Computed values

Crystal; Symmetry; Case; expt.; Functional; Remark; Result
RbVBr₃; No. 194; -1.5% strain applied along the [11̄00] axis; unstrained RbVBr3 (P63/mmc): ordered moment 1.53 μB (for V, neutron diffraction); LDA; -; largest spin moment on one atom 3.104 μB
RbCrTeO₆; No. 149; pressurized to 5 GPa; -; LDA; -; largest spin moment on one atom 0.912 μB
K3MnSi2O7; P-1; -; -; r2SCAN; -; largest spin moment on one atom 3.750 μB
C₁₄H₈Fe₂N₆O₄S₄; No. 2; -; -; DD-RSH-CAM; -; largest spin moment on one atom 3.748 μB
ScMnCl₅; No. 15; -; -; PBEsol; -; largest spin moment on one atom 4.240 μB
CsFeO₂; No. 227; -; CsFeO2 (Pbca): ordered moment 3.9 μB (for Fe, neutron powder diffraction); r2SCAN; not the ground state; largest spin moment on one atom 3.877 μB
monoclinic FeNbO₄; No. 13; (001) plane strained biaxially by +2%, remaining dimensions unchanged; -; mBJ; -; largest spin moment on one atom 4.163 μB
BaYCrNiO₅; No. 99; -; -; N12-SX; -; largest spin moment on one atom 2.675 μB
CrAs₂; No. 58; parallel magnetic moments; -; TM; -; largest spin moment on one atom 1.986 μB
Ba₃IrO₆; No. 12; -1.2% (010) biaxial strain; -; r2SCAN; -; "largest spin moment on one atom 1.651 μB; energy relative to the unstrained cell 2.672 meV/atom; mean in-plane stress, positive in tension -1.970 GPa"
Rb₂KHoF₆; No. 87; -; -; PBEsol; -; largest spin moment on one atom 3.858 μB
Sr3ZrFeRuO9; P3m1; -; -; HSE06; -; largest spin moment on one atom 1.995 μB